{"compound": "cubic BiAg₂", "space_group": "Fd3̄m, #227", "method": "r2SCAN", "ΔHf [eV per atom]": 0.1}
{"compound": "Zr3Cu4Zn2", "space_group": "P-3m1", "method": "r2SCAN", "ΔHf [eV per atom]": -0.2}
{"compound": "monoclinic UCaK₂S₄", "space_group": "P2/m, #10", "method": "r2SCAN+rVV10", "ΔHf [eV per atom]": -1.9}
{"compound": "triclinic Zn₂Pt₂Ni₅", "space_group": "P1̄, #2", "method": "r2SCAN", "ΔHf [eV per atom]": -0.2}
{"compound": "tetragonal Zn₃RuY₄", "space_group": "P4/mmm, #123", "method": "r2SCAN", "ΔHf [eV per atom]": -0.4}
{"compound": "monoclinic AlMn₂V₆", "space_group": "C2/m, #12", "method": "r2SCAN", "ΔHf [eV per atom]": -0.1}
{"compound": "tetragonal GaRb₄Cl₅", "space_group": "I4, #79", "method": "r2SCAN+rVV10", "ΔHf [eV per atom]": -2.0}
{"compound": "orthorhombic In₃AsSe₂S", "space_group": "Pmn2₁, #31", "method": "r2SCAN+rVV10", "ΔHf [eV per atom]": -0.6}
{"compound": "hexagonal Ti₅Te", "space_group": "P6̄2m, #189", "method": "r2SCAN", "ΔHf [eV per atom]": -0.1}
{"compound": "monoclinic Tl₂GeCl₂F₄", "space_group": "C2/m, #12", "method": "r2SCAN+rVV10", "ΔHf [eV per atom]": -2.0}
{"compound": "SmMo2O7F", "space_group": "P2/c", "method": "r2SCAN", "ΔHf [eV per atom]": -2.7}
{"compound": "trigonal LiNaGeF₆", "space_group": "P312, #149", "method": "r2SCAN", "ΔHf [eV per atom]": -3.0}
{"compound": "tetragonal Cr₂YSi₂", "space_group": "I4/mmm, #139", "method": "r2SCAN", "ΔHf [eV per atom]": -0.6}
{"compound": "orthorhombic IrY₃Si₂", "space_group": "Pnma, #62", "method": "r2SCAN", "ΔHf [eV per atom]": -0.9}
{"compound": "monoclinic IrMg₂Si₂", "space_group": "C2/m, #12", "method": "r2SCAN", "ΔHf [eV per atom]": -0.5}
{"compound": "La2Cu3Zn5", "space_group": "P-4m2", "method": "r2SCAN", "ΔHf [eV per atom]": -0.3}
{"compound": "RuSe2", "space_group": "C2/m", "method": "r2SCAN+rVV10", "ΔHf [eV per atom]": -0.4, "lab value": "RuSe2 (Pa-3): formation enthalpy -160 kJ/mol (at 298 K, from decomposition pressures)"}
{"compound": "La2TiPd3Ge4", "space_group": "P-4m2", "method": "r2SCAN", "ΔHf [eV per atom]": -0.9}
{"compound": "trigonal Bi₂ZnMg₂", "space_group": "P3m1, #156", "method": "r2SCAN+rVV10", "ΔHf [eV per atom]": -0.2}
{"compound": "tetragonal MnNdO₄", "space_group": "I4₁/amd, #141", "method": "r2SCAN+U", "ΔHf [eV per atom]": -2.5}
{"compound": "monoclinic C₁₀H₂₀Cl₂N₂O₂Si₂", "space_group": "P2₁/c, #14", "method": "r2SCAN+rVV10", "ΔHf [eV per atom]": -0.4}
{"compound": "orthorhombic CuPd₃Ca₃", "space_group": "Cmcm, #63", "method": "r2SCAN", "ΔHf [eV per atom]": -0.6}
{"compound": "rhombohedral MgK₃Rb₃I₈", "space_group": "R3̄m, #166", "method": "r2SCAN+rVV10", "ΔHf [eV per atom]": -1.6}
{"compound": "rhombohedral Ac₃PrCs₄O₈", "space_group": "R3̄m, #166", "method": "r2SCAN", "ΔHf [eV per atom]": -2.7}